Calculated properties

- monoclinic C4H4I2ZnN2 [C2/c, no. 15]: rVV10 computed direct band gap 1.568 eV
- tetragonal WMoBa2O8 [I-4, no. 82]: hybrid DFT (HSE06) computed direct band gap 5.883 eV
- monoclinic Sb6S4Se2Te3 [Cm, no. 8]: HSE06+D3(BJ) computed direct band gap 0.558 eV
- tetragonal Au2SrBaS2F2 [P4mm, no. 99]: vdW-DF2 computed direct band gap 0.417 eV
- triclinic C4Br4S3 [P-1, no. 2]: DD-r2SCANH computed direct band gap 3.896 eV
- monoclinic C5H10N2Se2 [C2/c, no. 15]: r2SCANh computed direct band gap 3.591 eV
- Mo2S2SeTe, isolated sheet: HSEsol computed direct band gap 1.785 eV
- PbSnO3 [C2/m]: revPBE0 computed direct band gap 3.901 eV [observed: PbSnO3 (Fd-3m): band gap = 2.8 eV (powder, UV-vis diffuse reflectance)]
- AgCuHgGeS4 [I-4], -1% uniaxial strain along [100]: hybrid DFT (HSE06) computed direct band gap 1.154 eV, ΔE vs. the undeformed cell 0.300 meV per atom, uniaxial stress (+ tensile, − compressive) -0.409 GPa
- monoclinic BiBaO3 [C2/m, no. 12]: DFT (r2SCAN) computed direct band gap 1.221 eV
- monoclinic ScZnCuSe3 [Cm, no. 8]: hybrid DFT (HSE06) computed direct band gap 1.961 eV
- tetragonal CuBaSeF [P4/nmm, no. 129]: DFT (PBEsol) computed direct band gap 1.315 eV [observed: band gap = 3.0 eV (optical measurement)]
- BaRuO3 [P21/m], on the lattice of SrRuO3: SCAN+rVV10 computed direct band gap 0.805 eV
- rhombohedral Bi2SrO4 [R-3m, no. 166]: HSE06+D3 computed direct band gap 3.850 eV, elastic tensor component C11 120.6 GPa, elastic tensor component C12 98.45 GPa, elastic tensor component C13 13.41 GPa, elastic tensor component C33 31.64 GPa, elastic tensor component C44 0.24 GPa
- CsHg2AlTe4 [I222]: DD-r2SCANH computed direct band gap 2.413 eV
- CsPo [Pbam]: hybrid DFT (HSE06) computed direct band gap 1.431 eV